Simulation summary

optB88-vdW gives a neutral P-on-In antisite in Pt10In2AsP in Pmmm (28-atom cell) a N(E) within ~0.4 eV of EF of 0.319 states/eV per atom.

PBEsol gives zinc-blende GaN a bulk modulus B of 188 GPa. In the lab, GaN (wurtzite, P63mc) shows a bulk modulus of 207 GPa (single crystal, X-ray diffraction).

SCAN gives PtSTe in P3m1 a N(E) within ~0.4 eV of EF of 0.223 states/eV per atom.

PET-OMat-S (machine-learned potential) predicts that a ScKSTe(11-20) slab in R3m (4.1-Å-thick slab) has a surface formation energy of 0.2 J/m².

LDA gives a Zn3Si2GeN6(10-10) slab in P31m (4.7-Å-thick slab) an ionization potential of 6.0 eV.

PBE+D3(BJ) gives In4TeSe2S in P3m1 a lattice parameter a of 4.069 Å and a c-axis length of 16.89 Å.

r2SCAN predicts that a tantalum-for-niobium substitution in NbZr3Hf2N6 in P3m1 (1-in-4 replacement) has a N(E) within ~0.4 eV of EF of 0.266 states/eV per atom.

PBE predicts that Zr2TiN3 in P2/m has a N(E) within ~0.4 eV of EF of 0.394 states/eV per atom.

HSE06 gives an atomically thin sheet of WTe2 an ionization potential of 5.0 eV.

r2SCAN predicts that IrLaSi3 in I4mm (remark: doubtful: it includes the strain energy of another functional's geometry) has a formation energy from the elements of -0.9 eV per atom.

LDA gives Ga2Cd3GeO8 in Cm a D_calc of 6.824 g cm⁻³, a mean nearest-neighbour (NN) spacing of 1.964 Å, a lattice parameter a of 17.48 Å, a unit-cell parameter b of 3.060 Å, a c-axis length of 6.279 Å and a cell angle beta (conventional cell) of 101.2 °.

PBEsol gives an AgZn2Sr(110) slab in P4/mmm (7.3-Å-thick slab) a N(E) within ~0.2 eV of EF of 0.567 states/eV per atom.

SevenNet-l3i5 (machine-learned potential) gives a neutral aluminum-on-scandium antisite defect (site 3 of 3) in ordered Sc0.625Al0.375N in P-6m2 (48-atom simulation cell, with respect to the elemental phases) an energy of formation of 0.6 eV.

PBE+D3(BJ) predicts that Sb2Te3 in R-3m has a lattice parameter a of 4.275 Å and a c-axis length of 29.85 Å. Experiment gives it a = 4.25 Å.

rev-vdW-DF2 predicts that W substituting for Mo (next to 6 Se) in MoSeTe in P-6m2 (1 in 8) has a lattice parameter a of 3.416 Å, a c-axis length of 13.57 Å, an average of the 6 shortest interatomic distances from the doping site of 2.564 Å and a per-atom volume change ΔV/V0 of 0.123 %.

MACE-MPA-0 (machine-learned potential) gives the (100) surface of TiVO4 in Cmmm (9.7 Å film) a surface formation energy of 0.5 J/m².

HSEsol gives a slab model of the (101) surface of BiSc2O4Br (≈7-Å-thick layer with the outermost O substituted by Se, indices in the ordered crystal's lattice basis) an ionization potential of 6.9 eV.

PET-OMAD-S (machine-learned potential) predicts that ordered Cd0.25Zn0.75O in P3m1 has a mean atomic volume of 13 Å^3/atom.

PBE gives the neutral zirconium vacancy in C15 Mo2Zr (cell size N_atoms = 24) a N(E) within ~0.4 eV of EF of 0.862 states/eV per atom.

HSE06@PBE gives Al2YN3 in Cmc21 a calculated Eg^dir of 3.762 eV.

PBEsol gives CoIr2Si6 in Immm a formation energy from the elements of -0.6 eV per atom.

PBE predicts that ordered TiGe0.5Si1.5 in C2 has a minimum distance between any two atoms of 2.557 Å.

MS2 gives the (001) surface of Zr in Fm-3m (11.2 Å film) a N(E) within ~0.2 eV of EF of 1.776 states/eV per atom.

r²SCAN+D4+SOC predicts that the (010) surface of Ba2SrSi6 in C2/m (6.0 Å film) has a calculated electronic band gap of 0.0 eV.

PBEsol predicts that the neutral germanium vacancy (site 1 of 2) in GeSi2N4 in Pm (28-atom simulation cell, with respect to the elemental phases) has an energy of formation of 9.2 eV.

PBE predicts that the (110) surface of antifluorite Na2Se in Fm-3m (9.7 Å film) has a surface formation energy of 0.3 J/m².

PBE+D3(BJ) gives As2Se2S in C2/m an average distance d_avg from Se to the 3 nearest atoms of 2.632 Å and an average distance d_avg from S to the 3 nearest atoms of 2.512 Å.

PBE+D3 predicts that spinel SiGe2N4 has a calculated electronic band gap of 1.7 eV.

MACE-MPA-0 (machine-learned potential) predicts that Pb2HfZrO6 in Imm2 (remark: doubtful: the cell and its end members may not have kept one structure) has an E_mix (ref. PbZrO3 and PbHfO3, both Amm2) of 1.094 meV per atom.

HSE06 gives a ThNa2F6(10-10) slab in P-62m (20.7-Å-thick slab) a calculated Eg^dir of 8.658 eV.

PBEsol gives a nitrogen-for-oxygen substitution (site 5 of 5) in SiO2 in C2 (x_N = 4.17%) a total spin magnetic moment of the cell of 1 Bohr magnetons and a max. atomic spin moment ms of 0.500 Bohr magnetons.

r²SCAN+rVV10 predicts that an atomically thin sheet of TaSe2 in P63/mmc (layer number N = 1) has a WF of 5.5 eV. Experiment gives TaSe2 (P63/mmc) a work function of 5.5 eV (film, 4 layers, in-situ ultraviolet photoemission).